compound	symmetry	system	experimental value	theory	atomic volume [A^3/atom]
HfTaSi2	R-3m	-	-	DFT-r2SCAN	17.9
NbHf$_3$O$_8$	P2/m, #10	-	-	MACE-MPA-0 (machine-learned potential)	12.7
LuGaO$_3$	P6$_3$/mmc, #194	-	-	DFT-PBEsol	11.7
SnGe	P6$_3$mc, #186	P = 6 GPa	-	PET-MAD-S 1.6 (machine-learned potential)	26.4
WMoS2Se2	P-6m2	+1.2% biaxial strain in the (0001) plane	-	PBE+D3(BJ)	18.9
ReO3-type WO$_3$	-	biaxial ε$_∥$ = +0.8%, (110) plane	unstrained WO3 (P21/c): volume 13.24 Å³/atom (diffraction)	PET-OMat-S (machine-learned potential)	14.5
FePd$_3$Cu$_3$Al	P$\bar{4}$m2, #115	biaxial ε$_∥$ = +0.8%, (001) plane	-	PET-OMat-S (machine-learned potential)	13.6
B2 NiMn	Pm$\bar{3}$m, #221	-	volume 13.23 Å³/atom (diffraction)	DFT (LDA)	11.3
Fe3Co	Cmmm	-	-	MEAM (force field)	11.6
fluorite-type CoSi$_2$	Fm$\bar{3}$m, #225	-1% uniaxial strain parallel to [111]	unstrained CoSi2 (Fm-3m): volume 12.87 Å³/atom (diffraction)	GFN1-xTB (tight binding)	13.6
IrPt$_3$Si$_4$	Pm, #6	-	-	DFT-PBE	15.1
Mg$_3$Cd$_2$ZnSe$_6$	P1, #1	Cm site ordering, fraction of unlike pairs = 50%	-	DFT-PBEsol	26.2